{"compound": "Cu1 Hg1 S1 Te1", "space_group": "#156", "method": "PBEsol", "volume [Å³ per atom]": 24.6}
{"compound": "Ge1 Mo1 S4", "space_group": "#74", "method": "PET-MAD-S 1.6 (machine-learned potential)", "remark": "without LO-TO splitting", "highest phonon wavenumber at q = 0 (without LO–TO splitting) [cm-1]": 395}
{"compound": "AuGaSe2", "space_group": "P3m1", "system": "at 3 GPa", "method": "PBE", "calculated VBM–CBM gap [eV]": 0.00}
{"compound": "Al1 Cd1 S7 Y3", "space_group": "#173", "system": "(0001) plane strained biaxially by +0.75%", "method": "PBEsol", "remark": "doubtful", "hole effective mass mh* harmonically averaged over directions [m0]": 0.940}
{"compound": "ordered Zr0.5Ti0.5Se2", "space_group": "#10", "system": "(100) plane strained biaxially by -1%", "method": "LDA", "volume [Å³ per atom]": 21.5, "lab value": "unstrained Zr0.5Ti0.5Se2 (P2/m): volume = 23.13 Å³/atom (diffraction)"}
{"compound": "B1 Co1 Fe1", "space_group": "#46", "method": "PBEsol", "near-Fermi-level density of states (DOS, window half-width ≈ 0.2 eV) [states/eV per atom]": 0.753, "spin polarisation in the vicinity of the Fermi level [%]": -26.73, "largest local magnetic moment (spin contribution) [μ_B]": 1.943}
{"compound": "Ni1 Pd1 Si2", "space_group": "#11", "method": "PBE", "heat of formation [eV/atom]": -0.50}
{"compound": "cubic HfO2", "method": "TASK", "calculated VBM–CBM gap [eV]": 5.15, "lab value": "HfO2 (phase not stated): band gap = 5.8 eV (approximate)"}
{"compound": "Ga2AlP2As", "space_group": "Imm2", "method": "PBE+D3(BJ)", "remark": "doubtful", "electron band mass [m0]": 0.35}
{"compound": "defect stannite ZnIn2Se4", "method": "PBE", "heat of formation [eV/atom]": -0.60}
{"compound": "AlBNAs", "space_group": "R3m", "method": "PBEsol", "remark": "without LO-TO splitting", "highest phonon wavenumber at q = 0 (without LO–TO splitting) [cm-1]": 868}
{"compound": "Ag1 Lu1 Se2", "space_group": "#19", "system": "uniaxially strained by -1.2% along [100]", "method": "PET-OMat-S (machine-learned potential)", "E_strain [meV atom⁻¹]": 0.579, "applied uniaxial stress (σ > 0 for tension) [GPa]": -0.639}